Calculated properties

Calculations on dipotassium telluride in Fm-3m with WC yield a calculated band-gap energy of 2.06 eV. With DFT (PBE), we obtain for ScAlN2 in P4/nmm (+1.6% biaxial strain in the (001) plane) a calculated min. direct gap of 0.264 eV. Calculations on GaAl2P2Sb in P3m1 with GW (G₀W₀@PBE) yield a calculated band-gap energy of 0.64 eV. With HSE06@PBE, we obtain for rock-salt magnesium monosulfide in Fm-3m (under uniaxial strain of +3% in the [001] direction) a calculated band-gap energy of 3.70 eV. Calculations on SnGe in P-3m1 with DFT (PBE) yield an average volume per atom of 30.4 Å3/atom. With DFT (r2SCAN), we obtain for B2 ruthenium monoaluminide an average volume per atom of 13.3 Å3/atom. In experiments on it, the volume is 13.39 Å³/atom (diffraction). Calculations on AlBN2 in P-4m2 (biaxially strained by +4.5% in the (001) plane, cell otherwise fixed) with DFT (PBEsol) yield an average nearest-neighbor distance of 1.747 Å, a distance from boron to the closest atom in its first coordination shell of 1.701 Å and a first-shell B bond distance (max.) of 1.701 Å. With LAK, we obtain for Al2PSb in P-4m2 (+1.5% axial strain along [001] at fixed cross-section) (remark: doubtful) an electron band mass of 0.29 m0.